First-principles data

crystal; space group; system; functional; remark; result; observed
LiSc; P4/nmm; P4/nmm order with 50% unlike pairs; GGA-PBEsol; -; "density of states N(E) averaged over approximately E_F ± 0.2 eV 1.331 states/eV per atom; energy per atom referenced to the P4/nmm-ordered phase with 17% unlike pairs 112.8 meV atom⁻¹"; -
indium aluminum phosphide InAlP2; #156; -; GW (G0W0@PBEsol); -; theoretical bandgap energy 2.10 eV; Al0.5In0.5P (alloy, F-43m): smallest direct gap 2.69 eV (film, 5 K)
PbCaTiSnO6; #82; -; revPBE; -; theoretical bandgap energy 2.43 eV; -
tantalum molybdenum rhenium sulfide TaMo2ReS8; #25; biaxial ε_∥ = -1.5%, (010) plane; rev-vdW-DF2; -; atomic volume 17.6 Å³ per atom; -
magnesium hafnium zirconium oxide Mg2HfZrO6; #123; -; GGA-PBE; doubtful; harmonic mean of the directional hole effective masses 1.772 mₑ; -
Ga2SeS; -; sheet, +2% biaxial strain in its plane; vdW-DF-cx; doubtful; IP 5.92 eV; -
GeSi2; #119; -1% axial strain in the [001] direction; PET-OMAD-S (machine-learned potential); -; "energy difference ΔE with respect to the unstrained lattice 0.593 meV atom⁻¹; uniaxial stress σ (positive in tension) -0.893 GPa"; -
orthorhombic nickel germanide; #62; shear strain of +1.12% between the [001] and [010] directions; GGA-PBE; -; "energy difference ΔE with respect to the unstrained lattice 0.395 meV atom⁻¹; σ_shear 0.811 GPa"; -
indium tungsten oxide In6WO12; #148; -; PW91; -; theoretical minimum direct energy gap 2.153 eV; -
intermetallic NbW2Al6; #21; -; r²SCAN; -; atomic volume 15.6 Å³ per atom; -
lead bismuth selenide Pb7Bi4Se13; #12; -0.5% axial strain in the [100] direction; r2SCAN+rVV10; -; harmonic mean of the directional hole effective masses 0.632 mₑ; -
Pb6S3Se2Te; #10; -; PET-OMat-S (machine-learned potential); -; "Hill-averaged shear modulus G_H 23.38 GPa; E_VRH 60.23 GPa"; -
B2 CoAl; Pm-3m; at 5 GPa; EAM (force field); without LO-TO splitting; maximum zone-center phonon frequency (no LO-TO splitting) 314 cm⁻¹; -
R8 silicon; -; -; MACE-MPA-0 (machine-learned potential); doubtful: this method may have relaxed the cell to another structure than the given one; bulk modulus B_0 67 GPa; bulk modulus 108 GPa (Si-XII (r8), pressure derivative fixed at 5, compression)
Ta2W2CN3; #8; -; LDA; -; density of states N(E) averaged over approximately E_F ± 0.2 eV 0.470 states/eV per atom; -
InAgO; P-42m; -; MACE-MPA-0 (machine-learned potential); "doubtful: it relaxed to a cell whose proportions differ from the given one's by over 8%; without LO-TO splitting"; maximum zone-center phonon frequency (no LO-TO splitting) 498 cm⁻¹; -
intermetallic Li3La; #221; -; PET-OMat-S (machine-learned potential); without LO-TO splitting; maximum zone-center phonon frequency (no LO-TO splitting) 281 cm⁻¹; -
δ2-molybdenum mononitride; -; +1% axial strain in the [11-20] direction; GGA-PBEsol; -; "lattice parameter c 5.627 angstrom; D_calc 9.271 g/cm3; average nearest-neighbor distance 2.160 angstrom; minimum distance from N to its nearest neighbors 2.160 angstrom; longest N bond length in the first coordination shell 2.163 angstrom; average strain perpendicular to the loading direction -0.246 %"; unstrained MoN (hexagonal): density 9.2 g/cm³ (298 K)
CdAs2O6; P-31m; -; PET-OMat-S (machine-learned potential); -; atomic volume 11.6 Å³ per atom; volume 10.91 Å³/atom (293 K, diffraction)
Ga3AsSb2; #44; -2.4% strain along [100], no Poisson relaxation; GGA-PBE; -; "average nearest-neighbor distance 2.542 angstrom; minimum distance from Ga to its nearest neighbors 2.485 angstrom; longest Ga bond length in the first coordination shell 2.677 angstrom"; -
V6SnGe; P-6m2; -; PET-OMAD-S (machine-learned potential); without LO-TO splitting; maximum zone-center phonon frequency (no LO-TO splitting) 322 cm⁻¹; -
magnesium oxide (MgO); #136; -; GGA-PBEsol; -; atomic volume 12.4 Å³ per atom; MgO (Fm-3m): volume 9.33 Å³/atom (298 K, diffraction)
tungsten molybdenum sulfide WMoS4; -; sheet, +1.5% in-plane uniaxial strain perpendicular to the shortest lattice vector; GFN1-xTB (tight binding); -; "energy difference ΔE with respect to the unstrained lattice 2.632 meV atom⁻¹; uniaxial membrane stress (negative in compression) 1.691 N/m"; -
6H-silicon carbide; #186; -; HSE03; -; theoretical bandgap energy 2.74 eV; band gap 3.0 eV (6H, 300 K, indirect)
Mg2GeO4; P-3m1; -; MACE-MPA-0 (machine-learned potential); -; elastic stiffness coefficient c44 57.27 GPa; -
RuCoGa2; P4/mmm; -; LDA; -; "D_calc 10.18 g/cm3; average nearest-neighbor distance 2.496 angstrom; unit-cell parameter a 2.910 angstrom; lattice parameter c 5.766 angstrom; mean distance between the cobalt site and the 14 closest atoms 2.660 angstrom"; -
SnGeO4; Cmmm; +2.25% shear strain between [010] and [001]; GGA-PBE; -; "average nearest-neighbor distance 1.945 angstrom; minimum distance from O to its nearest neighbors 1.909 angstrom; longest O bond length in the first coordination shell 2.108 angstrom"; -
Ti3SiS8; #166; -; PET-OMAD-S (machine-learned potential); -; "Hill-averaged shear modulus G_H 31.34 GPa; E_VRH 78.30 GPa; elastic stiffness coefficient c11 95.68 GPa; elastic stiffness coefficient c12 27.48 GPa; elastic stiffness coefficient c13 26.60 GPa; elastic stiffness coefficient c33 116.9 GPa"; -
LiFeHfO4; I-4m2; -; SevenNet-0 (machine-learned potential); -; θ_D^el 440.6 K; -
Mo2S2SeTe; P3m1; -1% biaxial strain in the (0001) plane; rev-vdW-DF2; -; theoretical bandgap energy 0.36 eV; -
Rb2PtSi2; P-3m1; -; HSE06@PBE; -; theoretical minimum direct energy gap 0.481 eV; -
hafnium tin selenide HfSnSe4; #88; -; GGA-PBE; -; formation energy from the elements -0.66 eV per atom; -